| Crystal | Symmetry | System | Theory | Remark | Result | experimental value |
|---|---|---|---|---|---|---|
| wolframite-type indium tantalate | - | on the r2SCAN structure | B3LYP | - | computed lowest direct bandgap 5.78 eV | - |
| gadolinium gallium garnet | Ia-3d, cubic | - | BLYP | - | E_form -2.6 eV/atom | - |
| Tl2Hg3Te4 | C2/c | - | HSE06 | - | E_form -0.3 eV/atom | - |
| K2Hg(CN)4 | Fd-3m | - | revPBE | - | orientation-averaged shear modulus G 3.50 GPa; tensile modulus (isotropic) 9.60 GPa; aggregate Poisson's ratio 0.370; elastic modulus C11 17.7 GPa; elastic modulus C12 9.6 GPa; elastic modulus C13 9.6 GPa | - |
| chromium germanium carbide MAX phase | P6₃/mmc, hexagonal | - | BEEF-vdW | in its own antiferromagnetic order | net magnetic moment μ 0.0 μ_B/atom | - |
| beta-FeB | Pnma | - | HSE06+D3 | - | length of lattice vector a 5.565 Å; cell parameter along the b axis 2.937 Å; length of lattice vector c 4.169 Å | a = 5.505 Å (powder XRD, on the paper's own axes) |
| orthorhombic lithium thiogallate | - | - | B3LYP | - | computed band gap 4.3 eV | optical gap = 4.02 eV (at 80 K, from a Tauc plot of absorption, on a single crystal) |
| Tl₂SnS₃ (thallium tin sulfide) | C2/m, monoclinic | - | PBE0 | - | computed lowest direct bandgap 2.36 eV | band gap = 1.44 eV (monoclinic) |
| zincospiroffite (Zn₂Te₃O₈) | - | - | PBEsol | - | static εr 18 | static permittivity = 16.2 (ceramic, at 4.9 GHz) |
| rock-salt thulium arsenide | - | - | PBEsol | - | atomic volume 23 A^3/atom | volume = 23.28 Å³/atom (diffraction) |
| tetragonal thallium indium diselenide | I4/mcm, tetragonal | - | PBE+D3 | - | elastic modulus C33 77.1 GPa; elastic modulus C44 13.3 GPa; elastic modulus C66 12.3 GPa | C33 = 83.54 GPa (single crystal, ultrasonic pulse-echo overlap), C44 = 11.88 GPa (single crystal, ultrasonic pulse-echo overlap), C66 = 11.24 GPa (single crystal, ultrasonic pulse-echo overlap) |
| bismuth telluroiodide | P3m1, trigonal | - | r2SCANh | the highest of several in any direction | ωLO(Γ) 155 1/cm | - |
| defect chalcopyrite zinc thiogallate | - | - | PBEsol | - | E_form -0.7 eV/atom | - |
| MAX-phase Ti₂GaN | - | - | BLYP | - | incompressibility 141 GPa | bulk modulus = 189 GPa (hexagonal, fit to compression data up to about 50 GPa) |
| SnNb2O6 | C2/c | - | HSEsol | - | computed lowest direct bandgap 2.60 eV | - |
| BaGd₂ZnO₅ (barium gadolinium zinc oxide) | Pnma, orthorhombic | - | B3LYP | - | site-resolved spin magnetic moment of Gd 6.88 Bohr magnetons | - |
| Sc5Pb3 | P63/mcm | - | HSE06+D3 | - | E_form -0.6 eV/atom | formation enthalpy = -490 kJ/mol (give or take 0.03, by direct synthesis calorimetry) |
| zinc-blende ZnSe | F-43m, cubic | on the r2SCAN structure | LC-ωPBE | - | computed band gap 7.0 eV | band gap = 2.6 eV (cubic) |
| orthorhombic strontium plumbate | - | on the r2SCAN structure | HISS | - | computed lowest direct bandgap 1.70 eV | band gap = 1.76 eV (optical) |
| BaMnO3 | P63mc | - | r2SCAN0 | in its own antiferromagnetic order | net magnetic moment μ 0.0 μ_B/atom | - |
| Pb₂VO₂(SeO₃)₂Cl | P2₁, monoclinic | - | PBE | - | E_form -1.3 eV/atom | - |
| Fe2P-type Pd₂Ge | - | - | HSE06 | - | length of lattice vector a 6.595 Å; length of lattice vector c 3.575 Å | a = 6.712, c = 3.408 Å (Fe2P type) |
| antifluorite diberyllium boride | Fm-3m, cubic | - | vdW-DF2 | - | elastic modulus C33 259 GPa; elastic modulus C44 140 GPa; elastic modulus C66 140 GPa | - |
| cubic Laves phase ZrCo₂ | - | - | HSE06 | - | site-resolved spin magnetic moment of Zr 0.57 Bohr magnetons; site-resolved spin magnetic moment of Co 2.03 Bohr magnetons | - |